YAlTeO6 (P-31c) / HSE / calculated least direct gap 5.83 eV
InCuSeS (I2_12_12_1) / HSE / calculated least direct gap 0.98 eV / calculated band gap with spin-orbit coupling 0.94 eV; vs observed: InCuSeS (alloy, I-42d): band gap = 1.2 eV
Mn3WO6 (R-3) / r2SCANh / calculated least direct gap 2.52 eV / calculated band gap with spin-orbit coupling 2.44 eV / density 6.28 g/cm³ / energy above competing phases 15 meV/atom
Cu2MoO4 (Fddd) / HSE / calculated least direct gap 2.55 eV / calculated band gap with spin-orbit coupling 2.53 eV
B1 baria / r²SCAN / calculated least direct gap 2.38 eV; vs observed: smallest direct gap = 3.98 eV (NaCl type, single crystal, 2 K, direct gap at X point)
ThCl2 (P63/mmc) / HSE / calculated least direct gap 1.40 eV
Na3SbTe3 (P2_13) / HSE / calculated least direct gap 2.12 eV / calculated band gap with spin-orbit coupling 1.88 eV
stillwellite-type barium borophosphate / HSE / calculated least direct gap 7.52 eV / calculated band gap with spin-orbit coupling 7.52 eV / density 4.17 g/cm³ / energy above competing phases -19 meV/atom
AgTl3Te2 (P2_1/c) / HSE / calculated least direct gap 1.16 eV / calculated band gap with spin-orbit coupling 0.72 eV
CdInAlO4 (Imma) / HSE / calculated least direct gap 3.06 eV
Nd2NI3 (C2/m) / HSE06+D3 (remark: 4f levels left out) / calculated least direct gap 2.09 eV / calculated band gap with spin-orbit coupling 1.81 eV
Cd2SeS (P-4m2) / GGA-PBEsol / calculated least direct gap 0.69 eV
orthorhombic strontium bismuth tantalum oxide (Cmc2_1) / HSE / calculated least direct gap 3.78 eV / calculated band gap with spin-orbit coupling 3.78 eV; vs observed: band gap = 3.94 eV (photoconductivity)
Sr3LaMg8(PO4)8 (P3) / PBE0 / calculated least direct gap 2.48 eV / density 3.10 g/cm³ / energy above competing phases 58 meV/atom
CaMgGeO4 (Pnma) / HSE / calculated least direct gap 5.53 eV
Pd2Se3 (Pmmn) / r²SCAN / calculated least direct gap 0.60 eV / calculated band gap with spin-orbit coupling 0.27 eV
SnAu2SrSe4 (I222) / HSE06+D3 / calculated least direct gap 1.44 eV / calculated band gap with spin-orbit coupling 1.16 eV / density 7.19 g/cm³ / energy above competing phases 72 meV/atom
K2WO4 (potassium orthotungstate) (Pnma) / HSE / calculated least direct gap 6.22 eV
VMg6O8 (Fm-3m) / r2SCAN+U / calculated least direct gap 1.11 eV
CaSe2O6 (P2_1/c) / HSE / calculated least direct gap 5.40 eV / density 3.14 g/cm³ / energy above competing phases 34 meV/atom
GeTe (germanium(II) telluride) (Pnma) / HSE / calculated least direct gap 0.81 eV / calculated band gap with spin-orbit coupling 0.58 eV; vs observed: GeTe (R3m): optical gap = 0.8 eV (crystalline, approximate absorption edge, probably Burstein-shifted above the true gap)
MgLa4Si3O13 (P6_3) / HSE / calculated least direct gap 6.37 eV / calculated band gap with spin-orbit coupling 6.35 eV
Sc11Ga20TcO48 (F222), no spin / r²SCAN / calculated least direct gap 1.86 eV
luzonite Ga0.75Al0.25As / HSE / calculated least direct gap 1.67 eV / calculated band gap with spin-orbit coupling 1.55 eV; vs observed: Ga0.75Al0.25As (alloy, F-43m): band gap = 1.81 eV (film, 300 K, direct, reflectivity)